Computed values

Q: What does SOGGA give for Li2Tl2SiS6 (Cc)?
A: The calculated lowest direct band-gap energy E$_{dir}$ is 1.357 eV.

Task: estimate the N12-SX result for MgCePd$_2$P$_2$ (P$\bar{3}$m1).
Answer: calculated lowest direct band-gap energy E$_{dir}$ 0.665 eV

Q: What does mBJ give for Mg2Sn2SbPAs2 (P1)?
A: The calculated lowest direct band-gap energy E$_{dir}$ is 1.166 eV.

Task: estimate the MS-B86bl result for C$_{23}$H$_{12}$F$_3$NO$_6$S$_4$ (P$\bar{1}$).
Answer: calculated lowest direct band-gap energy E$_{dir}$ 1.226 eV

Task: estimate the HSE06 hybrid DFT result for Cd$_2$InSbO$_6$ (R3) (under uniaxial strain of +1.5% in the [0001] direction).
Answer: calculated lowest direct band-gap energy E$_{dir}$ 2.341 eV, hole conductivity effective mass (directional harmonic mean) 2.205 m_0, strain energy per atom 1.214 meV/atom and tension-positive uniaxial stress 2.255 GPa

Q: What does HSE06 hybrid DFT give for Hf2ZrTiO8 (C2/m) (+0.5% biaxial strain in the (001) plane)?
A: The calculated lowest direct band-gap energy E$_{dir}$ is 4.151 eV, the hole conductivity effective mass (directional harmonic mean) is 2.029 m_0, the strain energy per atom is 0.536 meV/atom and the ⟨σ$_∥$⟩ (tension positive) is 1.660 GPa.

Task: estimate the HSE06 hybrid DFT result for Al2O3 (P63/mmc).
Answer: calculated lowest direct band-gap energy E$_{dir}$ 6.254 eV, G$_H$ 124.4 GPa, polycrystalline Young's modulus (Hill) 317.5 GPa, elastic constant C$_{11}$ 406.9 GPa, elastic constant C$_{12}$ 232.7 GPa and elastic constant C$_{13}$ 110.7 GPa
Experimentally, Al2O3 (R-3c) has a band gap of 8.8 eV and a shear modulus of 162 GPa (isotropic average). Experimentally, Al2O3 (α, R-3c) has a Young's modulus of 380 GPa.

Q: What does PBE0 give for Ga$_5$AlP$_4$Sb$_2$ (Pmm2)?
A: The calculated lowest direct band-gap energy E$_{dir}$ is 1.683 eV.

Q: What does GW (G0W0@r²SCAN) give for Sc$_2$S$_2$Te (Immm) ((001) plane strained biaxially by +3%)?
A: The calculated lowest direct band-gap energy E$_{dir}$ is 2.539 eV.

Task: estimate the HSE06 hybrid DFT result for Cu2ZnSiS4 (Pmn21) (+1.5% uniaxial strain along [010]).
Answer: calculated lowest direct band-gap energy E$_{dir}$ 2.747 eV
Measurements on unstrained Cu2ZnSiS4 (wurtz-stannite, Pmn21) find a smallest direct gap of 3.32 eV (300 K).

Q: What does HSE06 hybrid DFT give for Cu$_2$C$_2$N$_2$TeSe (P3m1)?
A: The calculated lowest direct band-gap energy E$_{dir}$ is 2.279 eV and the median optical transition energy E$_{med}$ is 6.090 eV.

Q: What does HSE06+D3(BJ) give for SnTi$_3$S$_8$ (R$\bar{3}$m)?
A: The calculated lowest direct band-gap energy E$_{dir}$ is 0.534 eV.

Task: estimate the HSE06 hybrid DFT result for Cs$_4$Au$_2$PAs (Amm2).
Answer: calculated lowest direct band-gap energy E$_{dir}$ 1.519 eV, G$_H$ 5.09 GPa, polycrystalline Young's modulus (Hill) 13.86 GPa, polycrystalline Poisson's ratio ν (Hill average) 0.361, isotropic aggregate V$_P$ 2.001 km s⁻¹ and transverse sound velocity v$_t$ of the polycrystalline aggregate 0.934 km s⁻¹

Q: What does DFT-LDA give for BSe (R-3m) (at 4 GPa)?
A: The calculated lowest direct band-gap energy E$_{dir}$ is 2.882 eV.

Task: estimate the HSE06+D3(BJ) result for C$_6$H$_4$ClN$_3$ (P$\bar{1}$).
Answer: calculated lowest direct band-gap energy E$_{dir}$ 3.726 eV and hole conductivity effective mass (directional harmonic mean) 3.829 m_0

Q: What does DFT-LDA give for CaIn2PbCl6 (R3)?
A: The calculated lowest direct band-gap energy E$_{dir}$ is 3.409 eV.